Simulation summary

HfSSe (P3m1) (-2.4% biaxial strain in the (0001) plane) was studied in optB88-vdW, where its volume per atom equals 23.0 Å³ per atom.
PdSi (P213) was studied in DFT (PBEsol), where its volume per atom equals 14.0 Å³ per atom. As measured, PdSi (Pnma) has a volume of 14.65 Å³/atom (diffraction).
Within DFT (LDA), ordered Sn₀.₃Ge₀.₆Si₀.₁ (R3m) is found to have a volume per atom of 25.8 Å³ per atom.
SnS (F-43m) was studied in DFT (PBEsol), where its volume per atom equals 33.1 Å³ per atom. In the lab, SnS (Pnma) shows a volume of 24.31 Å³/atom (diffraction).
BaSrTi₂O₆ (Amm2) ((010)-plane biaxial strain: -0.5%) was studied in rigid-ion Morse (force field) (remark: doubtful), where its volume per atom equals 12.4 Å³ per atom.
Within DFT (r2SCAN), Sr₂TiZrO₆ (P4/mmm) is found to have a volume per atom of 13.2 Å³ per atom.
Within DFT (r2SCAN), ordered Sc₀.₇₅In₀.₂₅N (P2₁/m) is found to have a volume per atom of 11.8 Å³ per atom.
Hf₂Zr₂C₃N (R3m) was studied in DFT (PBE), where its volume per atom equals 12.6 Å³ per atom.
Within PBE+D3, InGaAl2N4 (I-4) is found to have a volume per atom of 12.0 Å³ per atom.
Within DFT (PBEsol), TiNbSi₄ (F222) is found to have a volume per atom of 14.1 Å³ per atom.
HfGeTe4 (Cmc21) was studied in DFT (LDA), where its volume per atom equals 27.4 Å³ per atom. When it is measured, the volume is 29.03 Å³/atom (290 K, diffraction).
Li₂TaNbO₆ (C2) (uniaxial [001] strain of +1%) was studied in PET-MAD-S 1.6 (machine-learned potential), where its volume per atom equals 12.0 Å³ per atom.
NiCuAl2 (Cmmm) was studied in EAM (force field), where its volume per atom equals 16.5 Å³ per atom.
PbSiBi₂ (R3m) was studied in DFT (PBEsol), where its volume per atom equals 33.8 Å³ per atom.
Within GFN1-xTB (tight binding), zinc-blende GaP (F-43m) (+1.6% biaxial strain in the (001) plane) is found to have a volume per atom of 22.9 Å³ per atom. As measured, unstrained GaP (F-43m) has a volume of 20.24 Å³/atom (diffraction).
NiAs-type MgTe was studied in DFT (r2SCAN), where its volume per atom equals 26.3 Å³ per atom. Experimentally, MgTe (P63mc) has a volume of 33.00 Å³/atom (diffraction).